First-principles data

At the r²SCAN+U level, Sr<sub>8</sub>MnFe<sub>7</sub>O<sub>24</sub> (#221) shows a shear modulus G of 103 GPa, a Young's modulus of elasticity of 256 GPa, a Poisson ratio of 0.24, a mass per unit volume of 5.59 g cm⁻³, a bulk modulus of elasticity of 164 GPa and an elastic anisotropy (universal index) of 0.05.

At the r2SCAN meta-GGA level, La<sub>2</sub>HfPt<sub>4</sub>Si<sub>3</sub> (#115) shows a shear modulus G of 42.3 GPa, a Young's modulus of elasticity of 116 GPa, a Poisson ratio of 0.37, a mass per unit volume of 11.4 g cm⁻³, a bulk modulus of elasticity of 145 GPa and an elastic anisotropy (universal index) of 0.58.

According to r2SCAN meta-GGA, La2Zr2O5S2 (I4/mmm) has a shear modulus G of 52.8 GPa, a Young's modulus of elasticity of 139 GPa, a Poisson ratio of 0.32, a mass per unit volume of 5.07 g cm⁻³, a bulk modulus of elasticity of 128 GPa and an elastic anisotropy (universal index) of 0.78.

According to r2SCAN meta-GGA, Ti<sub>4</sub>VFe (#12) has a shear modulus G of 56.7 GPa, a Young's modulus of elasticity of 146 GPa, a Poisson ratio of 0.29, a mass per unit volume of 5.41 g cm⁻³, a bulk modulus of elasticity of 114 GPa and an elastic anisotropy (universal index) of 0.37.

At the r2SCAN meta-GGA level, CaAg<sub>6</sub>F<sub>12</sub> (#1) shows a shear modulus G of 12.0 GPa, a Young's modulus of elasticity of 33.2 GPa, a Poisson ratio of 0.38, a mass per unit volume of 5.28 g cm⁻³, a bulk modulus of elasticity of 39.4 GPa and an elastic anisotropy (universal index) of 2.5.

At the r2SCAN meta-GGA level, LaAgAu2Ga2 (P-3m1) shows a shear modulus G of 32.6 GPa, a Young's modulus of elasticity of 87.8 GPa, a Poisson ratio of 0.35, a mass per unit volume of 10.5 g cm⁻³, a bulk modulus of elasticity of 93.2 GPa and an elastic anisotropy (universal index) of 0.54.

According to r2SCAN meta-GGA, Hf<sub>2</sub>MnAl (#123) has a shear modulus G of 76.4 GPa, a Young's modulus of elasticity of 195 GPa, a Poisson ratio of 0.28, a mass per unit volume of 10.7 g cm⁻³, a bulk modulus of elasticity of 144 GPa and an elastic anisotropy (universal index) of 0.34.

When LaFeAsO (P4/nmm) is measured, the bulk modulus is 100 GPa (powder). At the r2SCAN meta-GGA level, LaFeAsO (#129) shows a shear modulus G of 46.0 GPa, a Young's modulus of elasticity of 116 GPa, a Poisson ratio of 0.26, a mass per unit volume of 6.48 g cm⁻³, a bulk modulus of elasticity of 80.2 GPa and an elastic anisotropy (universal index) of 0.41.

At the r2SCAN meta-GGA level, Ca(BF<sub>4</sub>)<sub>2</sub> (#12) shows a shear modulus G of 11.8 GPa, a Young's modulus of elasticity of 26.9 GPa, a Poisson ratio of 0.14, a mass per unit volume of 2.51 g cm⁻³, a bulk modulus of elasticity of 5.7 GPa and an elastic anisotropy (universal index) of 15.

According to r2SCAN meta-GGA, Y2MgRu (P4/mmm) has a shear modulus G of 28.6 GPa, a Young's modulus of elasticity of 73.7 GPa, a Poisson ratio of 0.29, a mass per unit volume of 5.20 g cm⁻³, a bulk modulus of elasticity of 53.2 GPa and an elastic anisotropy (universal index) of 1.7.

According to r²SCAN+rVV10, Y8P3Te4S (R-3m) has a shear modulus G of 50.9 GPa, a Young's modulus of elasticity of 126 GPa, a Poisson ratio of 0.23, a mass per unit volume of 5.49 g cm⁻³, a bulk modulus of elasticity of 78.7 GPa and an elastic anisotropy (universal index) of 0.83.

According to r2SCAN meta-GGA, YRhO<sub>3</sub> (#63) has a shear modulus G of 98.2 GPa, a Young's modulus of elasticity of 256 GPa, a Poisson ratio of 0.30, a mass per unit volume of 7.14 g cm⁻³, a bulk modulus of elasticity of 214 GPa and an elastic anisotropy (universal index) of 0.59.